Within r2SCAN+D4, GaAl4As5 [Cm] (remark: doubtful: it includes the strain energy of another functional's geometry) is found to have an E_f of -0.6 eV per atom.
Within PET-MAD-S 1.6+D3(BJ) (machine-learned potential), KRb5F6 [C2/m] is found to have an E_f of -3.0 eV per atom.
Within r2SCAN+D3(BJ), antifluorite lithium telluride (remark: doubtful: it includes the strain energy of another functional's geometry) is found to have an E_f of -1.2 eV per atom. Experimentally, it has a formation enthalpy of -85 kcal/mol (298 K).
Ca3GeS [Imma] was studied in MACE-MPA-0 (machine-learned potential), where its E_f equals -1.1 eV per atom.
CaHfTe3 [Pnma] was studied in DFT (r2SCAN) (remark: doubtful: it includes the strain energy of another functional's geometry), where its E_f equals -1.3 eV per atom.
AuBr [P42/ncm] was studied in PET-OMAD-S (machine-learned potential) (remark: doubtful: it includes the strain energy of another functional's geometry), where its E_f equals -0.1 eV per atom. In experiments on it, the formation enthalpy is -14 kJ/mol, or -0.07255 eV/atom (powder, 298.15 K, evaluated thermochemical table).
Within optB86b-vdW, B20 CoSi [P213] (remark: doubtful: it includes the strain energy of another functional's geometry) is found to have an E_f of -0.6 eV per atom. As measured, it has a formation enthalpy of -24 kcal/mol (FeSi type).
Within DFT (PBE), NaY2CuS4 [Cmcm] (remark: doubtful: it includes the strain energy of another functional's geometry) is found to have an E_f of -1.7 eV per atom.
Ge4Te3Se [R3m] was studied in optB88-vdW, where its E_f equals -0.2 eV per atom.
TiAlO3 [R3c] was studied in DFT (PBEsol), where its E_f equals -2.9 eV per atom.
Bi3AsSb4Se6Te6 [Pm] was studied in PBE+D3(BJ), where its E_f equals -0.2 eV per atom.
Within SevenNet-0 (machine-learned potential), BaSrCuO3 [Imm2] is found to have an E_f of -2.0 eV per atom.